{"compound": "MgIr₂O₆", "space_group": "P3̄1m, No. 162", "method": "r2SCAN", "bulk modulus B0 [GPa]": 130}
{"compound": "Gd₅Y₃O₁₂", "space_group": "I2₁2₁2₁, No. 24", "method": "r2SCAN+rVV10", "bulk modulus B0 [GPa]": 147}
{"compound": "Ba2In", "space_group": "Pnma", "method": "r2SCAN", "bulk modulus B0 [GPa]": 14}
{"compound": "Co₂₈Al", "space_group": "I4̄3m, No. 217", "method": "r2SCAN", "bulk modulus B0 [GPa]": 216}
{"compound": "Cr₃C₂", "space_group": "Cmcm, No. 63", "experiment": "Cr3C2 (Pnma): bulk modulus 292 GPa (powder, synchrotron XRD in a diamond anvil cell to 44.5 GPa)", "method": "r2SCAN", "bulk modulus B0 [GPa]": 237}
{"compound": "RbCuPdSe₅", "space_group": "P2₁/m, No. 11", "method": "r2SCAN", "bulk modulus B0 [GPa]": 26}
{"compound": "Hf₂BBi", "space_group": "P6₃/mmc, No. 194", "method": "r2SCAN+rVV10", "bulk modulus B0 [GPa]": 122}
{"compound": "ordered AgGaTe₀.₅S₁.₅", "space_group": "C2, No. 5", "method": "r2SCAN+rVV10", "bulk modulus B0 [GPa]": 60}
{"compound": "Sc6Co16Si7", "space_group": "Fm-3m", "method": "r2SCAN", "bulk modulus B0 [GPa]": 161}
{"compound": "Sr₂Rh₃Ge", "space_group": "R3̄m, No. 166", "method": "r2SCAN", "bulk modulus B0 [GPa]": 109}
{"compound": "MnSi15N32", "space_group": "R-3", "method": "r2SCAN", "bulk modulus B0 [GPa]": 346}
{"compound": "DySbTe₃", "space_group": "R3m, No. 160", "method": "r2SCAN+rVV10", "bulk modulus B0 [GPa]": 32}